DFT results

According to r2SCAN, BiBr6CsNa2 (R3, #146) (remark: without LO-TO splitting) has a maximum zone-center phonon frequency (no LO-TO splitting) of 168 cm^-1.

According to rev-vdW-DF2, SnSTe (C2/m) (-1.6% biaxial strain in the (100) plane) (remark: without LO-TO splitting) has a maximum zone-center phonon frequency (no LO-TO splitting) of 271 cm^-1.

At the HISS level, BaAuGa3 (I4mm) (remark: without LO-TO splitting) shows a maximum zone-center phonon frequency (no LO-TO splitting) of 175 cm^-1.

At the r2SCAN level, BiSb2Sr2 (Immm, #71) (remark: without LO-TO splitting) shows a maximum zone-center phonon frequency (no LO-TO splitting) of 139 cm^-1.

According to PET-OMat-S (machine-learned potential), Mg3Se4V (P-43m, #215) (remark: without LO-TO splitting) has a maximum zone-center phonon frequency (no LO-TO splitting) of 305 cm^-1.

At the HSE06 level, ZrRhPdCu (Pmmm) (remark: without LO-TO splitting) shows a maximum zone-center phonon frequency (no LO-TO splitting) of 217 cm^-1.

According to PET-OMat-S+D3(BJ) (machine-learned potential), S5SeSn2Zr (P3m1, #156) (+1.6% biaxial (0001) strain at constant perpendicular cell length) (remark: without LO-TO splitting) has a maximum zone-center phonon frequency (no LO-TO splitting) of 337 cm^-1.

At the r2SCAN+D3(BJ) level, InGaS3 (Cmc21) (-2% uniaxial strain along [100]) (remark: without LO-TO splitting) shows a maximum zone-center phonon frequency (no LO-TO splitting) of 395 cm^-1.

As measured, unstrained C2CuN3 (Cmcm) has a highest zone-centre phonon of 2294 cm⁻¹ (powder, Raman and infrared spectroscopy). According to LDA, C2CuN3 (Cmcm, #63) (-1% (010) biaxial strain) (remark: doubtful: it relaxed to a cell whose proportions differ from the given one's by over 8%; without LO-TO splitting) has a maximum zone-center phonon frequency (no LO-TO splitting) of 2404 cm^-1.

At the PBEsol level, GaKS4Sn (I-4, #82) (+1.5% biaxial (001) strain at constant perpendicular cell length) (remark: without LO-TO splitting) shows a maximum zone-center phonon frequency (no LO-TO splitting) of 357 cm^-1.

At the PBEsol level, MoPt2-type Pt2V (remark: without LO-TO splitting) shows a maximum zone-center phonon frequency (no LO-TO splitting) of 234 cm^-1.

At the r2SCAN level, epsilon-Ag3Sn (Pmmn, #59) (+2% (001) biaxial strain) (remark: without LO-TO splitting) shows a maximum zone-center phonon frequency (no LO-TO splitting) of 140 cm^-1.

At the rVV10 level, AsF6NS2 (C2/m, #12) (remark: without LO-TO splitting) shows a maximum zone-center phonon frequency (no LO-TO splitting) of 1469 cm^-1.

According to HSE06, Ga4LuS8Sc (C2/m, #12) (remark: without LO-TO splitting) has a maximum zone-center phonon frequency (no LO-TO splitting) of 341 cm^-1.

According to r2SCAN, Be2Cd3Te5 (I-4m2, #119) (remark: without LO-TO splitting) has a maximum zone-center phonon frequency (no LO-TO splitting) of 441 cm^-1.

At the r2SCAN level, C4HfSi2Ta (P3m1, #156) (remark: without LO-TO splitting) shows a maximum zone-center phonon frequency (no LO-TO splitting) of 820 cm^-1.

According to PBEsol, AlCuPt2 (I4/mmm, #139) (remark: without LO-TO splitting) has a maximum zone-center phonon frequency (no LO-TO splitting) of 289 cm^-1.

In experiments on Mg2O4Si (Fd-3m), the highest zone-centre phonon is 837 cm⁻¹ (spinel, powder, micro-Raman). At the r2SCAN level, Mg2O4Si (Fd-3m, #227) (remark: without LO-TO splitting) shows a maximum zone-center phonon frequency (no LO-TO splitting) of 835 cm^-1.

At the PET-OMAD-S (machine-learned potential) level, AgCu2AsTe4 (I-42m) (+1.6% biaxial strain in the (001) plane) (remark: without LO-TO splitting) shows a maximum zone-center phonon frequency (no LO-TO splitting) of 195 cm^-1.

According to HSE12, TiNbZn2 (P4/mmm) (remark: without LO-TO splitting) has a maximum zone-center phonon frequency (no LO-TO splitting) of 289 cm^-1.

According to MACE-MPA-0 (machine-learned potential), MgMn3SSeTe2 (Pm, #6) (remark: not the ground state; without LO-TO splitting) has a maximum zone-center phonon frequency (no LO-TO splitting) of 292 cm^-1.

According to PET-OMAD-S+D3(BJ) (machine-learned potential), AsTe2 (C2/m) (on the lattice of SbTe2) (remark: without LO-TO splitting) has a maximum zone-center phonon frequency (no LO-TO splitting) of 195 cm^-1.

According to PET-MAD-S 1.6 (machine-learned potential), CuNi2Pt2Ru3 (Fmmm, #69) (-2% (001) biaxial strain) (remark: without LO-TO splitting) has a maximum zone-center phonon frequency (no LO-TO splitting) of 280 cm^-1.

According to vdW-DF3-opt1, AlBCu2Se4 (I-4, #82) (remark: without LO-TO splitting) has a maximum zone-center phonon frequency (no LO-TO splitting) of 538 cm^-1.

At the MACE-MPA-0 (machine-learned potential) level, Mg2O7Si2Sr (Imm2, #44) (remark: without LO-TO splitting) shows a maximum zone-center phonon frequency (no LO-TO splitting) of 832 cm^-1.

At the PBEsol level, In5Sb3S3 (Pmm2) (on the lattice of In5Sb3Se3) (remark: without LO-TO splitting) shows a maximum zone-center phonon frequency (no LO-TO splitting) of 354 cm^-1.

According to PET-OMat-S (machine-learned potential), C3Ge2Mo (P3m1, #156) (in the unit cell of MoSi2C3) (remark: without LO-TO splitting) has a maximum zone-center phonon frequency (no LO-TO splitting) of 792 cm^-1.

According to MACE-MPA-0 (machine-learned potential), MgPd3Sc2 (P4/mmm, #123) (P = 5 GPa) (remark: without LO-TO splitting) has a maximum zone-center phonon frequency (no LO-TO splitting) of 291 cm^-1.

At the PBEsol level, CuNiZr4 (Cmmm, #65) (remark: without LO-TO splitting) shows a maximum zone-center phonon frequency (no LO-TO splitting) of 219 cm^-1.

At the PBEsol level, AlScY2 (P4/mmm, #123) (remark: without LO-TO splitting) shows a maximum zone-center phonon frequency (no LO-TO splitting) of 240 cm^-1.

At the r2SCAN level, CInZr2 (R3m, #160) (remark: without LO-TO splitting) shows a maximum zone-center phonon frequency (no LO-TO splitting) of 568 cm^-1.

At the PBEsol level, HfO6Sn2 (P-31m, #162) (remark: without LO-TO splitting) shows a maximum zone-center phonon frequency (no LO-TO splitting) of 705 cm^-1.